{"compound": "chalcopyrite CuAlSe2", "space_group": "I-42d", "system": "(110) surface, 6.0 Å film", "method": "r²SCAN+D3(BJ)-ATM", "electron affinity [eV]": 4.75}
{"compound": "Cd₄SSe₃", "space_group": "P-43m", "system": "neutral V_Cd, 32 atoms per supercell", "method": "revTPSS", "remark": "doubtful: the moment doesn't fit the electron count, so bands are partly filled on this k-mesh", "total spin moment m_s of the cell [μB]": 0.889, "maximum atom-resolved spin moment [μB]": 0.087}
{"compound": "SC16 AlAs", "system": "neutral As_Al, 32-site supercell, μ_Al at the Al-rich limit", "method": "GGA-PBE", "remark": "doubtful: it includes the strain energy of another functional's geometry", "formation energy [eV]": 2.07}
{"compound": "MgO₃Si", "space_group": "C2/m", "system": "Ag_Mg, 1/6 substitution", "method": "GGA-PBE", "total spin moment m_s of the cell [μB]": 0.999, "maximum atom-resolved spin moment [μB]": 0.395}
{"compound": "AlZr₃", "space_group": "P6₃/mmc", "method": "GGA-PBEsol", "volume per atom [Å³/atom]": 20.4, "measured": "AlZr3 (Pm-3m): volume 21.18 Å³/atom (diffraction)"}
{"compound": "GeSi₇", "space_group": "R3m", "system": "P_Ge, 1/4 substitution", "method": "GFN1-xTB (tight binding)", "theoretical largest eigenvalue gap in the neighborhood of the Fermi level [eV]": 0.339, "theoretical energy gap between occupied and unoccupied states [eV]": 0.000}
{"compound": "orthorhombic Ca₂Sn", "system": "(0 0 1) slab, 9.6 Å slab", "method": "PBE+D3(BJ)", "workfunction [eV]": 3.09}
{"compound": "C₂N₄Nb₃Ta₃", "space_group": "C2", "method": "GGA-PBE", "volume per atom [Å³/atom]": 11.8}